{"compound": "B20 RuGe", "method": "DFT (PBE)", "calculated least direct gap [eV]": 0.23, "lab value": "band gap 0.15 eV (B20 cubic, ceramic, electrical resistivity)"}